formula & space group & case & experiment & functional & remark & result \\
\hline
gallium selenide & #194 & initial structure: wurtzite & GaSe (P-6m2): volume = 24.14 Å³/atom (diffraction) & LDA & - & cell volume per atom 24.4 Å^3/atom \\
InGa$_{2}$Al$_{3}$N$_{6}$ & #8 & (010)-plane biaxial strain: -1.2% & - & PBE & - & calculated band gap 2.15 eV \\
HfTaNbC$_{3}$ & #156 & - & - & WC & - & mean density of states in a window of roughly ±0.2 eV centred on E$_{F}$ 0.280 states/eV per atom \\
hexagonal lithium iodide & - & - & LiI (P63mc): optical gap = 6.12 eV (film, exciton spectrum) & GW (G0W0@PBE) & - & calculated lowest direct bandgap 6.430 eV \\
ordered MoSe$_{1.5}$Te$_{0.5}$ & #156 & +1.5% biaxial strain parallel to (0001), zero out-of-plane strain & MoSe1.5Te0.5 (alloy, P63/mmc): optical gap = 1.42 eV (1 layer, photoluminescence peak) & GW (G0W0@PBE) & doubtful & calculated band gap 0.81 eV \\
ordered LuIn$_{1.5}$Ga$_{1.5}$ & #25 & - & - & PBE & - & ΔH$_{f}$ -0.37 eV per atom \\
Si$_{3}$H & #164 & +2% biaxial strain parallel to (0001), zero out-of-plane strain & - & LDA & without LO-TO splitting & highest optical phonon frequency at Γ 2156 cm^-1 \\
K$_{3}$GdP$_{2}$O$_{8}$ & #11 & - & - & PBE+U & - & largest atomic spin magnetic moment 6.840 μB \\
FeNbSe$_{4}$ & #187 & - & - & rev-vdW-DF2 & - & mean density of states in a window of roughly ±0.2 eV centred on E$_{F}$ 0.726 states/eV per atom; spin polarization ratio near the Fermi energy -15.54 %; largest atomic spin magnetic moment 1.577 μB \\
TaMoN & #129 & (110)-plane biaxial strain: -2.25% & - & LDA & - & calculated band gap 0.00 eV \\
molybdenum phosphide & #194 & (10$\bar{1}$0)-plane biaxial strain: +1.5% & unstrained MoP (P-6m2): volume = 14.35 Å³/atom (diffraction) & PET-MAD-S 1.6 (machine-learned potential) & - & cell volume per atom 14.7 Å^3/atom \\
B11 TiAg & #129 & - & TiAg (P4/mmm): volume = 17.17 Å³/atom (diffraction) & PBEsol & - & cell volume per atom 16.6 Å^3/atom \\
InAl$_{2}$BSb$_{4}$ & #156 & - & - & PET-OMAD-S (machine-learned potential) & - & arithmetic mean of the Voigt and Reuss shear moduli 21.90 GPa; Young's modulus E in the Hill approximation 57.84 GPa; C11 83.09 GPa; C12 36.51 GPa; C13 31.82 GPa; C33 122.6 GPa \\
orthorhombic Hf2 O6 Pb1 Sr1 & Amm2 & constrained to the BaSrHf2O6 lattice & - & HSE06@PBE & - & calculated lowest direct bandgap 4.973 eV \\
Cd$_{2}$Ge$_{2}$S$_{3}$Te & #47 & - & - & LDA & - & mean density of states in a window of roughly ±0.2 eV centred on E$_{F}$ 0.128 states/eV per atom \\
LaBiAl2O6 & I-42m & - & - & SCAN & doubtful: it includes the strain energy of another functional's geometry & ΔH$_{f}$ -3.00 eV per atom \\